Calculated properties

1. UWC2 (Pnma): r2SCAN volume 12.5 A^3/atom
2. Tl2HfCl4Br2 (C2/m): vdW-DF-C09 volume 27.6 A^3/atom
3. TaPt2 (I4/mmm): MACE-MPA-0 (machine-learned potential) volume 16.5 A^3/atom [measured: TaPt2 (Cmcm): volume 15.90 Å³/atom (diffraction)]
4. Ca4Cu2S3O3 (C2): MACE-MPA-0 (machine-learned potential) volume 17.2 A^3/atom
5. HfTa2Zr3GaBi2 (Amm2): PBEsol volume 20.9 A^3/atom
6. Co8PdPtNi4 (Pm): PBEsol volume 11.2 A^3/atom
7. Sr6TeS4Se (C2/m): HSE06 volume 29.7 A^3/atom
8. Gd3GaO (Pm-3m): r2SCAN volume 21.6 A^3/atom
9. TaVB3 (Cmcm): r2SCAN volume 9.1 A^3/atom
10. Ti3N4 (Pnma): HSE06 volume 9.8 A^3/atom
11. Rh4NiPdZn6 (I4/mmm): r2SCAN volume 13.2 A^3/atom
12. Ag2GeS2Te (Cmc21): PBEsol volume 24.3 A^3/atom